silica (space group C2/m) by r2SCAN → volume per atom 19.4 Å3/atom [lab value: volume 18.37 Å³/atom (diffraction)]